First-principles data

Compound, Symmetry, Functional, Volume [Å³ per atom], measured
rhombohedral TlLaS₂, R-3m, r²SCAN+rVV10, 29, -
YIrGe, P63/mmc, GGA-PBE, 20, -
monoclinic CaAl₂SiO₆, Cc, r²SCAN, 11, -
cubic MnV₂O₄, Fd-3m, r²SCAN+U, 11, volume = 11.04 Å³/atom (diffraction)